First-principles data

Calculations on rhombohedral Rh(NO<sub>3</sub>)<sub>3</sub> (R-3c) with DFT-HSE06 yield a net magnetization of 0.0 Bohr magnetons per atom.
With r²SCAN+rVV10, we obtain for orthorhombic BiNbO<sub>3</sub> (Pmma) a heat of formation of -2.2 eV per atom.
With DFT-r2SCAN, we obtain for cubic ordered Ba<sub>1.5</sub>Sr<sub>0.5</sub>TaMoO<sub>6</sub> (310) (Pn-3m) (remark: may be polar) an E<sub>surf</sub> of 1.5 J/m².
Calculations on orthorhombic Sn<sub>2</sub>TcO<sub>6</sub> (Pbcn) with DFT-r2SCAN yield a maximum local moment m<sub>max</sub> of 1.70 μ_B, a volume magnetization μ<sub>0M</sub> of 0.00 T and an energy advantage of parallel spin alignment over the best alternative arrangement of -16 meV per magnetic atom.
Calculations on triclinic CoGeMoSe<sub>6</sub> (P1) with r²SCAN+rVV10 yield a volume of 23 Å³ per atom.
With DFT-PBEsol, we obtain for orthorhombic Mo<sub>4</sub>CH<sub>2</sub> (100) (Pbam) an E<sub>surf</sub> of 2.9 J/m².
Calculations on Mg2NbN3 (C2/m) with DFT-r2SCAN yield a theoretical density of 4.88 g cm⁻³, an E<sub>hull</sub> (compound itself excluded from the hull) of 17 meV per atom and a cohesion energy of 5.26 eV per atom.
With DFT-PBEsol, we obtain for trigonal Mg<sub>3</sub>Co<sub>2</sub>Ru (P-3m1) a heat of formation of 0.2 eV per atom.
Calculations on tetragonal Ra<sub>2</sub>Mn<sub>3</sub>CuAs<sub>3</sub>Te (P4/nmm) with DFT-r2SCAN yield a heat of formation of -0.9 eV per atom.
Calculations on tetragonal ordered Hg<sub>0.4</sub>Cd<sub>0.6</sub>Se<sub>0.2</sub>S<sub>0.8</sub> (I-4m2) with r²SCAN+rVV10 yield a net magnetization of 0.0 Bohr magnetons per atom.
Calculations on rhombohedral In<sub>2</sub>Ge<sub>2</sub>S<sub>3</sub> (R-3m) with r²SCAN+rVV10 yield a net magnetization of 0.0 Bohr magnetons per atom.
With DFT-r2SCAN, we obtain for monoclinic Ag<sub>2</sub>TiWO<sub>6</sub> (C2/c) (no spin) a volume of 13 Å³ per atom.
Calculations on orthorhombic ScGaSiO<sub>5</sub> (Pnnm) with DFT-r2SCAN yield a volume of 12 Å³ per atom.
Calculations on orthorhombic CrNbO<sub>5</sub> (Pnma) with r²SCAN+U+rVV10 yield a net magnetization of 0.1 Bohr magnetons per atom.
With r²SCAN+rVV10, we obtain for monoclinic Ba<sub>6</sub>Si<sub>2</sub>OS (C2/m) a heat of formation of -1.2 eV per atom.
Calculations on rhombohedral antimony(III) telluride (0001) (R-3m) with r²SCAN+rVV10 yield a VBM depth below vacuum of 4.9 eV.
With the RPA on the spins' coupling (on r²SCAN+U's orbitals), we obtain for tetragonal Na<sub>4</sub>Li<sub>2</sub>Co<sub>2</sub>O<sub>5</sub> (P4<sub>2</sub>/mnm) an energy of antiparallel relative to parallel spins in the random phase approximation of -110 meV per magnetic atom.
With r²SCAN+rVV10, we obtain for trigonal NaGaSn<sub>7</sub> (P3m1) a calculated band-gap energy of 0.0 eV.
With r²SCAN+rVV10, we obtain for tetragonal V<sub>2</sub>Bi (I4/mmm) a theoretical density of 8.56 g cm⁻³, a cohesion energy of 4.11 eV per atom and a density of states at the Fermi level of 0.50 per eV per atom.
Calculations on trigonal Mn<sub>2</sub>HfO<sub>6</sub> (P-31m) with a Pourbaix diagram (r²SCAN+U, with tabulated energies of ions and oxides) yield a maximum percentage of non-O, non-H atoms lost to dissolution or gas evolution at pH 14 from 0.6 to 1.5 V of 67 %, a PBR based on oxygen-containing solid products at the largest decomposition driving force (pH 14, 0.6 to 1.5 V) of 0.40 and a highest energy above the Pourbaix hull at pH 14 for potentials from 0.6 to 1.5 V of 0.13 eV per atom.
Calculations on monoclinic SrCoSb<sub>2</sub>S<sub>5</sub> (P2<sub>1</sub>/c) with DFT-r2SCAN yield a heat of formation of -0.8 eV per atom.
Calculations on cubic GeS<sub>2</sub> (germanium(IV) sulfide) (Fd-3m) with DFT-r2SCAN yield a shear modulus of 39 GPa and an E-modulus of 97 GPa. When GeS2 (amorphous) is measured, the shear modulus is 6.06 GPa (glass, listed for glass transition range) and the Young's modulus is 20 GPa.
Calculations on tetragonal Mn<sub>17</sub>Co<sub>10</sub>SnSi<sub>8</sub> (I4/mmm) with DFT-r2SCAN yield a maximum local moment m<sub>max</sub> of 3.52 μ_B, a volume magnetization μ<sub>0M</sub> of 0.81 T and an unsigned degree of spin polarisation at E<sub>F</sub> of 100 %.
Calculations on the (101) surface of Cu2RhIrRe2S8 (I-42m) with DFT-r2SCAN (remark: may be polar) yield an E<sub>surf</sub> of 1.0 J/m².
With r²SCAN+rVV10, we obtain for orthorhombic HfRu<sub>2</sub>Se<sub>6</sub> (Pnnm) a volume of 20 Å³ per atom.
Calculations on triclinic ZnTiSb<sub>2</sub>O<sub>6</sub> (P-1) with r²SCAN+rVV10 yield a heat of formation of -2.1 eV per atom.
Calculations on monoclinic IrWSe<sub>5</sub> (P2<sub>1</sub>/m) with r²SCAN+rVV10 yield a heat of formation of -0.3 eV per atom.
Calculations on triclinic CuZnNiO<sub>3</sub> (P-1) with r²SCAN+U yield a theoretical density of 6.69 g cm⁻³ and an E<sub>hull</sub> (compound itself excluded from the hull) of 63 meV per atom.
With r²SCAN+rVV10, we obtain for the (120) surface of PdS2O7 (I4/m) an E<sub>surf</sub> of 0.1 J/m².
Calculations on tetragonal LiF (lithium fluoride) (P4<sub>2</sub>/mnm) with DFT-r2SCAN yield a heat of formation of -3.1 eV per atom. Experimentally, LiF (Fm-3m) has a formation enthalpy of -3.1563 eV/atom (298 K).
Calculations on Be4SiP4 (P63mc) with DFT-r2SCAN yield a calculated band-gap energy of 0.0 eV.
Calculations on ErFeZn2 (C2/m) with DFT-r2SCAN (remark: 4f levels left out) yield a calculated band-gap energy of 0.0 eV.